AlGa2NAs2 in No. 44 (+1.5% strain applied along the [100] axis) was studied in HSE06, where its theoretical min. direct gap equals 0.484 eV.
Ag3VS3Se in No. 160 was studied in PBEsol, where its C13 equals 23.22 GPa, its C33 equals 36.34 GPa, its C44 equals 16.07 GPa, its Poisson's ratio (Hill) equals 0.322, its polycrystalline longitudinal sound velocity equals 3.173 km s⁻¹ and its isotropic aggregate V_S equals 1.625 km s⁻¹.
BeAg2SnTe4 in No. 82 was studied in MACE-MPA-0 (machine-learned potential), where its C44 equals 19.96 GPa, its ω_max(Γ) of the simulation cell equals 440.1 1/cm, its Poisson's ratio (Hill) equals 0.344, its polycrystalline longitudinal sound velocity equals 3.213 km s⁻¹, its isotropic aggregate V_S equals 1.566 km s⁻¹ and its Debye temperature derived from elastic moduli equals 166.8 K.
Within PBEsol, Ta6AlSn in Pm-3 is found to have a formation energy from the elements of -0.09 eV per atom.
Rb2LiAlF6 in No. 164 (biaxially strained by -3% in the (11-20) plane, cell otherwise fixed) was studied in DD-PBE0+SOC, where its theoretical min. direct gap equals 13.38 eV.
Mg4AgAl in No. 97 was studied in HSE06, where its min. optical phonon freq. at Γ (imag. as negative) equals 95.48 1/cm.
B20 RuGe in P213 (+1% uniaxial strain along [110]) was studied in HSE06, where its theoretical min. direct gap equals 0.709 eV. Experimentally, unstrained RuGe (B20 cubic, P213) has a band gap of 0.15 eV (ceramic, electrical resistivity).
Within PBEsol, full-Heusler HfPd2Sn (remark: without LO-TO splitting) is found to have a highest optical phonon frequency at Γ of 147 1/cm.
La2RuSe in No. 166 was studied in MACE-MPA-0 (machine-learned potential), where its min. optical phonon freq. at Γ (imag. as negative) equals -46.53 1/cm.
Within MACE-MPA-0 (machine-learned potential), LaPdGa3 in I4mm is found to have a B_0 of 76 GPa.
CaIn2O4 in No. 11 was studied in SevenNet-0+D3(BJ) (machine-learned potential), where its volume equals 14.3 A^3/atom.
Within BLYP, LaAuO2 in No. 166 ((0001) in-plane biaxial strain of +1%) is found to have a theoretical band-gap energy of 2.83 eV.
LaYGaIn in No. 216 was studied in r2SCAN, where its DOS within ~0.2 eV of E_F equals 0.468 states/eV per atom, its average v_F equals 4.994 10⁵ m/s, its direction-averaged Drude plasma frequency equals 3.877 eV and its direction-averaged resistivity scaling figure of merit (ρ_0λ) equals 21.89 10⁻¹⁶ Ω m².
Li3EuBi2S6 in C2/m was studied in MACE-MPA-0 (machine-learned potential), where its volume equals 21.8 A^3/atom.
Within AM05, A15 V3Ge is found to have a DOS within ~0.4 eV of E_F of 1.278 states/eV per atom.
AuAgCl6 in R-3 (-0.5% biaxial strain in the (0001) plane) was studied in HSE06, where its theoretical band-gap energy equals 1.57 eV.